Compound & Space group & System & Functional & Remark & Result & lab value \\
\hline
B1 MgS & - & neutral Li_{i}, 32 atoms/cell & DFT (PBE) & - & largest host-atom relaxation distance 0.274 Å & - \\
ordered Ga0.5Al0.5P & No. 8 & neutral Al_{Ga} (site 2 of 2), pure-element reservoirs, 32-atom supercell & DFT-LDA & - & E_f -0.46 eV & - \\
Mo & - & (110) slab, 11.1 Å thick film & LDA (VWN) & - & N(E) within ~0.2 eV of EF 0.838 states/eV per atom & - \\
ordered Mg0.5Hg0.5Se & No. 115 & - & DFT (PBEsol) & - & cell parameter a 4.304 Å; lattice parameter c 5.940 Å; density 5.777 g/cm3; average nearest-neighbour interatomic distance 2.594 Å; average bond length from Se to its 4 closest atoms 2.615 Å & - \\
Au5CuSn6 & No. 164 & neutral V_{Au} (site 3 of 3), pure-element reservoirs, 36-atom supercell & DFT-LDA & doubtful: it includes the strain energy of another functional's geometry & E_f 0.87 eV & - \\
BePdF6 & No. 148 & (11-20) slab, 7.2 Å thick film & DFT (PBE) & - & average nearest-neighbour interatomic distance 1.726 Å; slab thickness between the outermost nuclei 7.150 Å; shortest interatomic distance 1.569 Å & - \\
KH2N & No. 138 & (100) slab, 5.0 Å thick film & r2SCAN meta-GGA & - & EA 1.03 eV & - \\
CoNi3Si8 & No. 47 & Sn_{Si} (next to 1 Co and 3 Ni), on 1 of 16 sublattice sites & r2SCAN meta-GGA & - & N(E) within ~0.4 eV of EF 0.192 states/eV per atom & - \\
ordered Cd0.5Hg0.5S0.5Se0.5 & No. 156 & - & MACE-MPA-0 (machine-learned potential) & - & bulk elastic modulus 43 GPa & - \\
MnNiF4 & Cmmm & neutral Mn vacancy, 24-atom cell & revPBE & - & net magnetic moment of the simulation cell (spin only) 5 μ_B; maximum spin magnetic moment on a single atom 4.416 μ_B & - \\
InScAl2O6 & P21/c & (001) surface, 5.1 Å film & PBEsol0 & - & ionization energy 8.03 eV & - \\
Ga5AlN5P & No. 146 & Si_{Ga} (site 2 of 3), on 1 of 10 sublattice sites & DFT (PBEsol) & - & ΔE_sub 0.34 eV & - \\
ZnO & F-43m & Hg substituting for Zn, 1 in 16 & DFT-LDA & doubtful: it includes the strain energy of another functional's geometry & ΔE_sub 2.70 eV & - \\
rock-salt HfN & No. 225 & - & PET-MAD-S 1.6 (machine-learned potential) & - & GH 130.4 GPa; aggregate Young's modulus Y (VRH) 329.5 GPa; second-order elastic constant C11 536.7 GPa; second-order elastic constant C12 79.65 GPa; second-order elastic constant C44 87.94 GPa; ν (Hill average) 0.263 & shear modulus 202 GPa (cubic), Young's modulus 411 GPa (rock salt), C11 679 GPa (295 K, neutron scattering), C12 119 GPa (295 K, neutron scattering), C44 150 GPa (rock salt), Poisson's ratio 0.25 (cubic) \\
4Ha-NbSe2 & - & 2D form, layer number N = 1 & DFT (PBEsol) & doubtful: it includes the strain energy of another functional's geometry & ΔHf -0.83 eV atom⁻¹ & - \\
Li4Ag2PbBi & No. 160 & (11-20) slab, 7.1 Å thick film & r²SCAN+SOC & - & workfunction 3.87 eV & - \\
LaIn3 & Pm-3m & Sb substituting for In, 4.17% Sb & revPBE & - & N(E) within ~0.4 eV of EF 0.455 states/eV per atom & - \\
TaNbCo6 & P4/mmm & neutral Nb-on-Ta antisite, 32-atom cell, from the pure elements & r²SCAN+rVV10 & doubtful: it includes the strain energy of another functional's geometry & E_f 0.41 eV & - \\
Ba4ICl7 & Pm & - & PET-OMAD-S (machine-learned potential) & - & GH 11.89 GPa; aggregate Young's modulus Y (VRH) 31.82 GPa; largest normal-mode wavenumber at the simulation cell's Brillouin-zone center 197.1 1/cm; ΔE_mix vs. Pnma BaCl2 and Pnma BaI2 1.529 meV atom⁻¹; ν (Hill average) 0.338; aggregate compressional wave velocity VP 3.358 km s⁻¹ & - \\
HfScN2 & P4/mmm & - & AM05 & - & volume 11.2 A^3/atom & - \\
Ni2InSb & No. 31 & - & DFT (PBEsol) & - & cell parameter a 3.835 Å; length of lattice vector b 6.116 Å; lattice parameter c 5.473 Å; density 9.157 g/cm3; average nearest-neighbour interatomic distance 2.561 Å; shortest interatomic distance 2.514 Å & - \\
Mg5ZnO6 & Cmmm & - & DFT-LDA & - & computed min. direct gap 3.884 eV & - \\
Sb3GaSe4Te2 & - & neutral Sb_{Te} (site 2 of 2) in a sheet, 20 atoms/cell & HSEsol & doubtful: the run may have ended in a false, metastable or unconverged electronic or spin state & computed maximum bandgap in the neighbourhood of the Fermi energy 0.335 eV; computed E_gap (HOMO-LUMO) 0.000 eV; net magnetic moment of the simulation cell (spin only) 1 μ_B; maximum spin magnetic moment on a single atom 0.216 μ_B & - \\
TlGaSeTe & R3m & sheet, 1 layer & PBE+D3(BJ) & doubtful & EA 4.82 eV & - \\
SrMgO2 & No. 62 & (001) slab, 17.1 Å thick film & DFT (PBE) & - & EA 2.83 eV & - \\
Ni & - & (001) slab, 6.9 Å thick film & DFT (PBE) & - & magnetization M 0.66 Bohr magnetons per atom & - \\
Co2Cu & No. 10 & (001) slab, 12.1 Å thick film & MEAM (force field) & - & surface energy σ 1.51 J/m^2 & - \\
Mg2STe & Cm & (010) surface, 10.8 Å film & DFT (PBE) & - & average nearest-neighbour interatomic distance 2.516 Å; slab thickness between the outermost nuclei 9.476 Å; shortest interatomic distance 2.368 Å & - \\
InGaAlAs3 & No. 44 & (010) slab, 6.2 Å thick film & DFT (PBEsol) & - & ionization energy 5.03 eV & - \\
ferroelectric orthorhombic ZrO2 & - & (100) slab, 10.6 Å thick film & r²SCAN+rVV10 & doubtful: the cells may differ in a second way, such as a distortion that only some of them made, so their differences needn't come from the stated change & computed bandgap energy 3.98 eV & bulk ZrO2 (phase not stated): band gap 5.6 eV \\
TiW6 & No. 12 & - & DFT-LDA & doubtful: it includes the strain energy of another functional's geometry & ΔHf -0.07 eV atom⁻¹ & - \\
In5AlN6 & R3 & C substituting for N (site 3 of 4), 1 in 12 & RPBE & doubtful: the moment doesn't fit the electron count, so bands are partly filled on this k-mesh & net magnetic moment of the simulation cell (spin only) 0.750 μ_B; maximum spin magnetic moment on a single atom 0.361 μ_B & - \\